{"formula": "SnHgCu2Se3Te", "sg": "Cm", "case": "biaxial ε∥ = -0.5%, (010) plane", "xc": "LDA", "volume [Å³ per atom]": 25}
{"formula": "In5As3S3", "sg": "Pmm2", "xc": "r²SCAN+D4", "mean electron mass [electron masses]": 0.10}
{"formula": "AlGa2PSb2", "sg": "I-4m2", "xc": "LAK", "calculated smallest direct gap [eV]": 1.205}
{"formula": "full-Heusler SnFe2Ti", "case": "+1.8% [001]/[110] shear strain", "xc": "LDA", "calculated band gap [eV]": 0.0}
{"formula": "NbO2", "sg": "R3m", "xc": "HSE06+D3(BJ)", "density of states within about 0.2 eV of the Fermi level [states/eV per atom]": 0.586, "mean Fermi velocity [10⁵ m/s]": 2.805}
{"formula": "BiZn3Ca3Sb2H3", "sg": "R3", "xc": "PBEsol", "hole mass (harmonic mean over directions) [m_e]": 0.151, "shear modulus (Hill average) [GPa]": 30.67, "Young's modulus (Hill average) [GPa]": 76.22, "highest zone-centre vibration of the computed cell [cm⁻¹]": 1345, "energy of mixing from CaZnSbH and CaZnBiH in the P3m1 structure [meV/atom]": 1.001, "Poisson's ratio (Hill average)": 0.242}
{"formula": "SnAg2BaS2Se2", "sg": "C2", "xc": "PBEsol", "energy of formation [eV per atom]": -0.8}
{"formula": "Al2BiSe", "sg": "R-3m", "xc": "PBEsol", "density [g/cm³]": 6.317, "mean distance to the nearest neighbour [Å]": 2.792, "lattice constant a [Å]": 3.960, "lattice constant c [Å]": 19.86, "mean distance from the Al site to its 6 nearest neighbours [Å]": 2.823}
{"formula": "TiSb2", "sg": "P4/nmm", "xc": "PET-OMAD-S (machine-learned potential)", "energy of formation [eV per atom]": -0.3}
{"formula": "BiAuSr2", "sg": "Fm-3m", "xc": "r2SCAN", "remark": "without LO-TO splitting", "top optical phonon [cm⁻¹]": 116}
{"formula": "CSe", "sg": "Pnma", "case": "at 0.5 GPa", "xc": "HSE06+D3", "calculated smallest direct gap [eV]": 3.876}
{"formula": "MgBa2", "sg": "I4/mmm", "xc": "HSE06", "calculated band gap [eV]": 0.0}
{"formula": "In2Au4SbBi", "sg": "Fmmm", "xc": "r2SCAN", "bulk modulus [GPa]": 77}
{"formula": "CuAuCdGeS3Te", "sg": "P1", "xc": "r2SCAN", "mean electron mass [electron masses]": 0.24}
{"formula": "HgIn4SeTe2", "sg": "P2/m", "case": "under an applied pressure of 1 GPa", "xc": "LDA", "density of states within about 0.2 eV of the Fermi level [states/eV per atom]": 0.405}
{"formula": "rutile SnO2", "case": "ε_[110] = +1.6%, uniaxial", "lab value": "unstrained SnO2 (P42/mnm): volume = 11.91 Å³/atom (diffraction)", "xc": "PET-OMat-S (machine-learned potential)", "volume [Å³ per atom]": 13}
{"formula": "Pt8MoCr", "sg": "P4/m", "xc": "AM05", "energy of formation [eV per atom]": -0.2}
{"formula": "CsInW2O8", "sg": "P-3m1", "case": "-3% biaxial strain in the (10-10) plane", "xc": "PBEsol", "lowest optical phonon at the zone centre (negative if imaginary) [cm⁻¹]": -44.99, "mean electronic relative permittivity": 2.929, "long-wavelength refractive index (mean over directions)": 1.712}
{"formula": "TlGeSbI6", "sg": "P312", "xc": "r2SCAN", "volume [Å³ per atom]": 44}
{"formula": "SnCo2MnSc2", "sg": "P-3m1", "xc": "v2-sregTM", "calculated band gap [eV]": 0.0}
{"formula": "Y3CdN", "sg": "Pmmm", "xc": "PET-OMat-S (machine-learned potential)", "bulk modulus [GPa]": 61}
{"formula": "AlAg3", "sg": "Imm2", "xc": "HSE06", "volume [Å³ per atom]": 17}
{"formula": "Ga2SeS3", "sg": "P1", "xc": "HSE06", "volume [Å³ per atom]": 24}
{"formula": "SrMg2AsP", "sg": "P3m1", "case": "3 + 3 superlattice", "xc": "PBEsol", "energy of formation [eV per atom]": -1.0}